Formula; Symmetry; System; lab value; Functional; Result
layered hexagonal aluminum nitride; P63/mmc; -; AlN (F-43m): smallest direct gap 5.93 eV (film, spectroscopic ellipsometry); HSE06; theoretical direct band gap 4.556 eV
MoReSe4; -; 2D form; -; SevenNet-0 (machine-learned potential); enthalpy of formation -0.51 eV atom⁻¹